Compound & Space group & System & Functional & Volume [Å^3/atom] & measured \\
\hline
TiCuAl2 & P4/mmm, #123 & - & OFR2 & 14.3 & - \\
Pd7Cd & Fm-3m, #225 & - & r2SCAN & 15.4 & - \\
ZrAu2Zn & Fm-3m & - & SOGGA & 17.2 & - \\
L11 AuCu & - & - & LAK & 16.0 & AuCu (P4/mmm): volume 14.39 Å³/atom (diffraction) \\
Li3NbO4 & Imm2 & - & r2SCAN & 18.8 & Li3NbO4 (C2/m): volume 9.39 Å³/atom (20 K, diffraction) \\
In4Al2PAs5 & P3m1, #156 & - & HSE06 & 26.1 & - \\
ordered Cd0.8Zn0.2Se0.2Te0.8 & I-4m2, #119 & - & PBEsol & 31.6 & - \\
Be3HgTe4 & P-43m, #215 & +3% (110) biaxial strain & PET-OMAD-S (machine-learned potential) & 26.0 & - \\
lutetium orthoniobate & I41/amd, #141 & under 6 GPa pressure & r2SCAN & 13.5 & - \\
ordered Ga0.5Al0.5As0.5Sb0.5 & Pmm2, #25 & -1% (001) biaxial strain & LAK & 26.8 & - \\
HfTiWSn & P4mm, #99 & - & PBEsol & 18.1 & - \\
Hf2ScCu3Al6 & C2/m, #12 & - & PBEsol & 15.7 & - \\
ScPd2Ga & P4/mmm, #123 & - & TM & 16.0 & ScPd2Ga (Fm-3m): volume 15.97 Å³/atom (diffraction) \\
YPt3P & P4mm, #99 & -3% (001) biaxial strain & PBEsol & 16.4 & - \\
β1-Mg3Nd & - & - & HSE12 & 27.5 & volume 25.23 Å³/atom (diffraction) \\
RbInO2 & R-3m, #166 & [0001] axis strained uniaxially by +1.5% & r2SCAN & 15.7 & - \\
β-mercury(II) sulfide & - & - & r2SCAN & 26.0 & volume 25.05 Å³/atom (diffraction) \\
Ga2SbS4 & I4/m & +1.6% biaxial strain in the (001) plane & HSE06 & 25.1 & - \\
PbSTe & P63mc, #186 & - & SCAN+rVV10 & 26.9 & - \\
BaCd5 & P6/mmm & - & r²SCAN+SOC & 26.3 & - \\
In6AsPS4 & C2/m & - & PET-MAD-S 1.6 (machine-learned potential) & 22.1 & - \\
HfIrCu & Cmcm & -0.8% biaxial strain in the (010) plane & vdW-DF3-opt1 & 15.7 & - \\
ordered Na0.6Li0.4I & Imm2, #44 & - & MACE-MPA-0 (machine-learned potential) & 35.1 & - \\
Pd3TeS3Se2 & Cm & - & PBEsol & 18.5 & - \\
HfCuGeSi & P4/nmm, #129 & - & PBEsol & 15.3 & - \\
ZrVAs & Fmmm, #69 & - & r²SCAN+D3(BJ)-ATM & 16.5 & - \\
rock-salt indium mononitride & - & [111] axis strained uniaxially by +1% & GFN1-xTB (tight binding) & 14.4 & unstrained InN (P63mc): volume 15.39 Å³/atom (diffraction) \\
Sn3Ge8Pb & P3m1, #156 & - & optPBE-vdW & 28.8 & - \\
Ge3CO8 & C2 & - & PBEsol & 15.2 & - \\
Ti3Ru3IrRh2Al3 & Imm2 & - & HSE06 & 13.7 & - \\
VIrGa & I4mm, #107 & - & HSE03 & 13.7 & - \\
Sc3ZnGa3Ge2 & P-62m, #189 & - & MACE-MPA-0 (machine-learned potential) & 18.0 & - \\